DFT results

As measured, CdCl2 (R-3m) has a volume of 24.94 Å³/atom (diffraction).
Task: estimate the r²SCAN+rVV10 result for CdCl2 (R-3m).
Answer: atomic volume 25 Å³ per atom

Q: What does r²SCAN + SOC give for HfS3 (P21/m)?
A: The undoped electrical conductivity over relaxation time at 900 K is 0.0019 ×10¹⁸ per Ω m s.

Q: What does r²SCAN give for Zn2MgF6 (P-31m) (evaluated at temperature T = 300 K)?
A: The phonon frequency at 50% of cumulative κ_lat (grain size 100 nm) is 90 cm-1 and the phonon frequency at 90% of cumulative κ_lat (grain size 100 nm) is 283 cm-1.

Experiment gives NiF2 (P42/mnm) a formation enthalpy of -651.5 kJ/mol, or -2.251 eV/atom (298 K).
Task: estimate the r²SCAN+U result for rutile-type NiF2.
Answer: E_form -2.3 eV/atom

Task: estimate the r²SCAN and r²SCAN+rVV10 result for KYGeS4 (P21) (remark: signs depend on the cell's orientation).
Answer: linear EO (Pockels) coefficient r22 -3.70 pm/V, linear EO (Pockels) coefficient r32 1.19 pm/V, linear EO (Pockels) coefficient r52 -0.75 pm/V, linear EO (Pockels) coefficient r43 0.63 pm/V, linear EO (Pockels) coefficient r12 0.51 pm/V and linear EO (Pockels) coefficient r61 0.33 pm/V

Task: estimate the r²SCAN + SOC result for holes in CdMg3Te4 (P-4m2).
Answer: Seebeck coefficient S at T = 600 K and doping concentration 1e+18 cm⁻³ 621 μV K⁻¹, Seebeck coefficient S at T = 600 K and doping concentration 1e+19 cm⁻³ 424 μV K⁻¹, Seebeck coefficient S at T = 600 K and doping concentration 1e+20 cm⁻³ 232 μV K⁻¹ and Seebeck coefficient S at T = 600 K and doping concentration 1e+21 cm⁻³ 86 μV K⁻¹

Q: What does r²SCAN+U give for BaFe2O4 (Cmc21)?
A: The rms vibrational amplitude of barium along a single axis at T = 0 K is 0.039 Å, the rms vibrational amplitude of iron along a single axis at T = 0 K is 0.041 Å and the rms vibrational amplitude of oxygen along a single axis at T = 0 K is 0.064 Å.

Task: estimate the r²SCAN result for Gd3B2O6F3 (C2/c) (evaluated at temperature T = 600 K).
Answer: median mean free path of heat-carrying phonons 7.1 nm, median speed of heat-carrying phonons 2.7 km s⁻¹ and thermal-conductivity-weighted median phonon lifetime 2.1 ps